According to DFT-HSE06, rhombohedral tantalum vanadium oxide (TaV3O8) (R-3) (keeping the TaIr3O8 lattice) has a net moment of 0.3 μB per atom.
At the DFT-r2SCAN level, orthorhombic Zr-Co-Ni compound Zr2CoNi (Amm2) (-1% strain applied along the [001] axis) shows a volume of 16 Å³ per atom.
According to DFT-PBEsol, cubic cesium niobium iodide (Cs2NbI6) (Fm-3m) (+2.4% biaxial strain parallel to (110)) (remark: doubtful: a missing or small moment may come from starting with too little spin, or none) has a density of states within about 0.2 eV of the Fermi level of 1.023 states/eV per atom.
According to DFT-r2SCAN, trigonal magnesium aluminum titanium oxide (MgAl2TiO6) (P-3m1) (remark: doubtful: the gap is so narrow that the bands may be crossed or inverted) has a calculated band gap of 0.0 eV.
Experimentally, C15H10O2 (P-1) at ambient pressure has a volume of 9.78 Å³/atom (296 K, diffraction). At the rVV10 level, triclinic C15H10O2 (P-1) (at a pressure of 0.5 GPa) (remark: doubtful: the cell isn't fully relaxed) shows a volume of 9 Å³ per atom.
At the rMS-RPBEl level, rhombohedral VWS3Se (R3m) shows a net moment of 0.2 μB per atom.
According to PET-MAD-S 1.6 (machine-learned potential), La6InGa (P-6m2) (at 1 GPa) has a volume of 30 Å³ per atom.
At the MACE-MPA-0 (machine-learned potential) level, tetragonal Zr-Pd-Ga compound ZrPd5Ga (P4/mmm) shows an elastic constant C44 of 60.61 GPa, a Poisson's ratio (Hill average) of 0.334, a longitudinal speed of sound in a polycrystal of 4.709 km/s, a transverse speed of sound in a polycrystal of 2.352 km/s and an elastic Debye temperature of 308.0 K.